Formula  Symmetry  System  Theory  Remark  Result  observed
Mo6PbSn  Pm-3  -  WC  -  electronic density of states near the Fermi level (within about 0.2 eV) 0.623 states/eV per atom  -
PF5  #194  -  DFT (r2SCAN)  -  computed smallest valence-to-conduction band gap at the same k-point 8.592 eV  -
Li3TaO4  #139  -  DFT-PBE  -  mean atomic volume 9.3 A^3/atom  Li3TaO4 (C2/c): volume = 9.43 Å³/atom (293 K, diffraction)
BeSnCTe  I212121  at 4.5 GPa  DFT-PBEsol  doubtful  electronic density of states near the Fermi level (within about 0.2 eV) 0.182 states/eV per atom  -
LuH3O3  #173  -  HSE06@PBE  -  computed smallest valence-to-conduction band gap at the same k-point 5.799 eV  -
CoNi3Al4  P4/mmm  +1.5% biaxial strain in the (001) plane, other dimensions held  DFT-PBEsol  -  computed electronic band gap 0.00 eV  -
WMoO6  #103  ε_biax = -1% in the (100) plane  DFT-PBE  -  computed electronic band gap 0.80 eV  -
ZrCd2  #139  -  DFT-PBE  -  electronic density of states near the Fermi level (within about 0.2 eV) 0.643 states/eV per atom; ⟨vF⟩ 5.362 10⁵ m/s  -
zinc-blende GaP  F-43m  -  PBE+D3  -  mean atomic volume 20.9 A^3/atom  volume = 20.24 Å³/atom (diffraction)
Cr3GaO  #221  at a pressure of 5 GPa  SevenNet-l3i5 (machine-learned potential)  without LO-TO splitting  highest phonon wavenumber at q = 0 (without LO–TO splitting) 523 cm^-1  -
monoclinic Na2CO3  -  ε_biax = +1% in the (010) plane  DFT-PBEsol  -  strain energy per atom 0.396 meV per atom; ⟨σ∥⟩ (tension positive) 0.811 GPa  -
MgCdAs2O7  C2  -  DFT-PBEsol  -  reciprocal of the direction-averaged inverse hole effective mass 2.277 m_0  -
CrF2  #14  (100) in-plane biaxial strain of +2.4%, no out-of-plane cell relaxation  PBEsol+U  -  largest local magnetic moment (spin contribution) 3.130 Bohr magnetons  unstrained CrF2 (distorted rutile, P21/c): ordered moment = 3.96 μB (for Cr)
CrS2  #227  nonmagnetic calculation  DFT (r2SCAN)  -  electronic density of states near the Fermi level (within about 0.4 eV) 0.909 states/eV per atom  -
layered perovskite K2MnF4  -  ε_biax = +0.5% in the (001) plane  SevenNet-l3i5+D3(BJ) (machine-learned potential)  -  strain energy per atom 0.222 meV per atom; ⟨σ∥⟩ (tension positive) 0.409 GPa  -
Mn3Fe3GaGe  #99  ε_biax = +2.25% in the (001) plane  DFT (LDA)  -  electronic density of states near the Fermi level (within about 0.2 eV) 1.017 states/eV per atom; spin polarization near the Fermi level -6.30 %; largest local magnetic moment (spin contribution) 2.404 Bohr magnetons  -
BN  F-43m  +1% biaxial strain in the (001) plane  CHGNet 0.3.0 (machine-learned potential)  -  lowest zone-center optical phonon frequency (negative if imaginary) 752.4 cm^-1  -
Li3Bi  #225  at a pressure of 2 GPa  DFT (LDA)  -  me* 0.36 m_0  -
PbHgSeTe  #160  -  hybrid DFT (HSE06)  -  computed smallest valence-to-conduction band gap at the same k-point 1.018 eV  -
Ti4V3N7  #12  -  GFN1-xTB (tight binding)  -  lowest zone-center optical phonon frequency (negative if imaginary) 92.01 cm^-1  -
Cs6S2ICl  #187  -  DFT (LDA)  -  mean atomic volume 44.8 A^3/atom  -
InAlN2  Cm  -  HSE06@PBE  -  computed smallest valence-to-conduction band gap at the same k-point 2.262 eV  Al0.5In0.5N (alloy, wurtzite, P63mc): optical gap = 2.56 eV (film, sputtered on sapphire, degenerate n-type 10^20-10^21 cm-3, Burstein-Moss shifted)
Ba2SnTiO6  #225  ε_biax = -2% in the (001) plane  PET-OMat-S+D3(BJ) (machine-learned potential)  without LO-TO splitting  highest phonon wavenumber at q = 0 (without LO–TO splitting) 773 cm^-1  -
ilmenite MnCoO3  -  -  hybrid DFT (HSE06)  -  net spin moment 0.00 μB/atom  saturation moment per atom = 0.144 μB (ilmenite, extrapolated to 0 K and infinite field)